DFT results

[r2SCAN meta-GGA] monoclinic Ba3Au4Cu2 (space group C2/m): unit-cell edge length a = 11.86 Å, lattice constant b = 4.645 Å, cell parameter along the c axis = 9.181 Å
[r2SCAN meta-GGA] tetragonal SrZn2Al6 (space group P4/mmm), barium atom occupying a strontium lattice site, site fraction 1/4: unit-cell edge length a = 4.119 Å, cell parameter along the c axis = 9.891 Å, average bond length at the dopant site (16 nearest neighbors) = 3.426 Å, atomic volume change ΔΩ/Ω_0 = 1.150 %
[r2SCAN meta-GGA] MgNbPt2 (space group P4/mmm): unit-cell edge length a = 2.879 Å, cell parameter along the c axis = 7.637 Å
[DFT (PBEsol)] tetragonal RhCo8 (space group I4/mmm): unit-cell edge length a = 7.464 Å, cell parameter along the c axis = 3.507 Å, calculated density = 9.765 g/cc, average nearest-neighbor distance = 2.428 Å, shortest interatomic distance = 2.412 Å
[r2SCAN meta-GGA] trigonal silver thioaluminate (space group P3m1), cobalt atom occupying a silver lattice site, site fraction 1/9: unit-cell edge length a = 3.513 Å, cell parameter along the c axis = 6.796 Å, average bond length at the dopant site (4 nearest neighbors) = 2.462 Å, atomic volume change ΔΩ/Ω_0 = -1.042 %
[r2SCAN meta-GGA] wolframite-type indium orthovanadate (space group P2/c): unit-cell edge length a = 4.738 Å, lattice constant b = 5.631 Å, cell parameter along the c axis = 4.942 Å
[r2SCAN meta-GGA] orthorhombic Zn4SSe2Te (space group Amm2), mercury atom occupying a zinc lattice site (next to 2 Se and 2 Te), site fraction 1/16: unit-cell edge length a = 4.062 Å, lattice constant b = 8.138 Å, cell parameter along the c axis = 11.48 Å, average bond length at the dopant site (4 nearest neighbors) = 2.664 Å, atomic volume change ΔΩ/Ω_0 = 1.638 %
[r2SCAN meta-GGA] cubic antiperovskite Ba3SnO: unit-cell edge length a = 5.469 Å; vs measured: a = 5.444 Å (single crystal, 295 K, single-crystal XRD)